First-principles data

orthorhombic In$_2$NiLu in Cmcm by SevenNet-l3i5 (machine-learned potential) (remark: doubtful: it relaxed to a cell whose proportions differ from the given one's by over 8%) -> volume 20.3 Å³ per atom
Sr2Zr3O8 in C2/m, at 8 GPa by r2SCAN+D3(BJ)-ATM -> volume 14.4 Å³ per atom
NbPt in Pm-3m by r2SCAN-L -> volume 17.1 Å³ per atom
orthorhombic Zn$_3$BeTeS$_3$ in Imm2, Cm order with 42% unlike pairs by DFT-r2SCAN -> volume 20.3 Å³ per atom
hexagonal Co$_7$Ti in P$\bar{6}$m2, -0.75% biaxial strain in the (0001) plane by MEAM (force field) -> volume 11.3 Å³ per atom
rocksalt CdSe by MACE-MPA-0 (machine-learned potential) -> volume 23.7 Å³ per atom; vs experimental value: CdSe (P63mc): volume = 28.05 Å³/atom (diffraction)
rhombohedral NaIr$_2$LiO$_6$ in R3 by mBEEF -> volume 10.2 Å³ per atom
rhombohedral Mn$_2$CuGeO$_6$ in R3 by DFT-r2SCAN -> volume 9.9 Å³ per atom
trigonal Ti$_2$SiWC$_4$ in P3m1 by DFT-r2SCAN -> volume 12.4 Å³ per atom
ScCo2 in Fd-3m by OFR2 -> volume 13.1 Å³ per atom; vs experimental value: volume = 13.63 Å³/atom (diffraction)
monoclinic CaSr$_2$Br$_6$ in C2/m, -0.75% uniaxial strain along [001] by rev-vdW-DF2 -> volume 33.8 Å³ per atom
rhombohedral LiNCO in R3m by PET-OMat-S (machine-learned potential) -> volume 11.2 Å³ per atom
Nb2Se3 in P21/m, +3.6% biaxial strain in the (100) plane by MACE-MPA-0 (machine-learned potential) -> volume 22.0 Å³ per atom; vs experimental value: unstrained Nb2Se3 (P21/m): volume = 20.02 Å³/atom (diffraction)
triclinic HfCu$_2$Cs$_2$Se$_4$ in P1 by DFT-HSE06 -> volume 31.1 Å³ per atom
monoclinic PtI$_2$Br in C2/c by DFT-r2SCAN -> volume 33.3 Å³ per atom
Ba4Al2Ge2AsP in Pm by DFT-r2SCAN -> volume 33.5 Å³ per atom